Computed values

Formula; Space group; System; lab value; Theory; Remark; Result
MoMnC; Fdd2, no. 43; -; -; DFT (r2SCAN); -; average volume per atom 11.8 Å3/atom
Ti₃B₂; Pmn2₁, no. 31; -; -; DFT (r2SCAN); -; total magnetic moment per atom 0.00 μB/atom
W5Si3; I4/mcm; (111) surface; -; DFT (r2SCAN); -; surface energy σ 2.58 J m⁻²
Mg₃IrO₆; Ia-3, no. 206; -; -; DFT (r2SCAN); -; average volume per atom 10.7 Å3/atom
GdBrCl; P6₃mc, no. 186; -; -; hybrid DFT (HSE06); -; calculated band-gap energy 1.14 eV
Mn₃Pd; P-4m2, no. 115; -; -; DFT (r2SCAN); -; "decomposition energy ΔEd (compound minus competing phases) 4 meV atom⁻¹; cohesive energy Ec 3.72 eV atom⁻¹; density of states at the Fermi level 0.58 per eV per atom"
FeMoO4; P2/c; start: r²SCAN; -; spin-polarised G0W0 from r2SCAN; -; E(lowest empty d) − E_CBM (G0W0, r2SCAN starting point) 0.00 eV
AuZn; P31m; (2-1-12) surface; -; DFT (r2SCAN); -; surface energy σ 0.91 J m⁻²
BeAl2O4; Pnma; -; shear modulus = 160 GPa (single crystal, aggregate average of measured single-crystal elastic constants), Young's modulus = 446 GPa; DFT (r2SCAN); -; "rigidity modulus 164 GPa; E-modulus 399 GPa"
Co₃Sn₃As₄; P2₁/c, no. 14; -; -; r2SCAN+rVV10; -; average volume per atom 17.9 Å3/atom
SrTiInSi₂; P4/mbm, no. 127; -; -; DFT (r2SCAN); -; calculated band-gap energy 0.00 eV
TlAuS₂; P2/c, no. 13; non-spin-polarized; -; DFT (r2SCAN); -; "mass density 7.20 g/cc; cohesive energy Ec 3.07 eV atom⁻¹"
Sr₂RhO₅; Pna2₁, no. 33; -; -; DFT (r2SCAN); -; "twist rate of the spin spiral 272 ° per nm; pitch length of the magnetic spiral 13 angstrom; spin-spiral turn angle between the closest neighbors that turn, measured from collinear alignment 85 degrees"
Fe2IrBe; Imma; -; -; r2SCAN with spin-orbit coupling, self-consistent; -; "K (self-consistent r2SCAN+SOC) 0.64 MJ/m³; E_MCA per magnetic atom (self-consistent r2SCAN+SOC) 0.089 meV"
Ni₂IrO₅; P-1, no. 2; -; -; hybrid DFT (HSE06); -; calculated band-gap energy 0.91 eV
CeCrCoB₆; Imm2, no. 44; -; -; DFT (r2SCAN); the magnetic order is undecided; "largest atomic magnetic moment 0.40 Bohr magnetons; saturation magnetisation μ_0M_s 0.00 T; magnitude of the spin polarisation P at the Fermi energy 0.00 %; energy of the lowest non-ferromagnetic order relative to the ferromagnetic state -1.6 meV per magnetic atom"
Ta₄V₁₃Cr₃B₁₆; Pmmm, no. 47; -; -; DFT (r2SCAN); -; bulk modulus K 257 GPa
ScMoO4F; Pnma; -; -; G0W0 from r2SCAN; -; calculated Eg,dir − Eg (G0W0, no excitonic effects) 0.00 eV
TiMoSi₂; Cm, no. 8; -; -; DFT (r2SCAN); -; total magnetic moment per atom 0.00 μB/atom
YBiIrSe₅; Pmn2₁, no. 31; -; -; r2SCAN+rVV10; -; formation energy from the elements -0.87 eV atom⁻¹
NaLiMgTe₂; P3m1, no. 156; -; -; r2SCAN+rVV10; -; formation energy from the elements -1.13 eV atom⁻¹
ScOsO₄; P2₁2₁2, no. 18; -; -; DFT (r2SCAN); -; "rigidity modulus 86 GPa; E-modulus 226 GPa"
FeCo3; Immm; (011) surface; -; DFT (r2SCAN); -; surface energy σ 2.77 J m⁻²
SrScO; P2/m, no. 10; -; -; DFT (r2SCAN); -; "largest atomic magnetic moment 0.21 Bohr magnetons; saturation magnetisation μ_0M_s 0.03 T; magnitude of the spin polarisation P at the Fermi energy 8 %"
CuPI5; P21; -; -; HSE06+D3; -; total magnetic moment per atom 0.00 μB/atom
8H-silicon carbide; -; -; "SiC (3C, F-43m): smallest direct gap = 5.8 eV (X5v-X1c critical point transition, assigned with band calculation, reflectivity); SiC (6H, P63mc): density = 3.211 g/cm³ (293 K)"; hybrid DFT (HSE06); -; "calculated minimum direct band gap 3.86 eV; mass density 3.24 g/cc; decomposition energy ΔEd (compound minus competing phases) -276 meV atom⁻¹"
YI₂; I4/mmm, no. 139; -; -; DFT (r2SCAN); -; formation energy from the elements -1.32 eV atom⁻¹
SrMo₂O₆; Fm-3m, no. 225; -; -; DFT (r2SCAN); -; "mass density 5.36 g/cc; decomposition energy ΔEd (compound minus competing phases) 74 meV atom⁻¹; cohesive energy Ec 5.82 eV atom⁻¹; density of states at the Fermi level 0.23 per eV per atom"
NbMoMn3P5; Pnnm; -; -; r2SCAN+rVV10; -; average volume per atom 14.5 Å3/atom
CrMnAsF; P4/nmm, no. 129; -; -; r2SCAN+rVV10; -; "mass density 5.84 g/cc; decomposition energy ΔEd (compound minus competing phases) 114 meV atom⁻¹; cohesive energy Ec 3.99 eV atom⁻¹; density of states at the Fermi level 0.32 per eV per atom"
Ca₂MgS₃; Pnma, no. 62; -; -; DFT (r2SCAN); -; average volume per atom 22.9 Å3/atom
TiNi4P2; P42/mnm; (201) surface; -; DFT (r2SCAN); -; workfunction 4.67 eV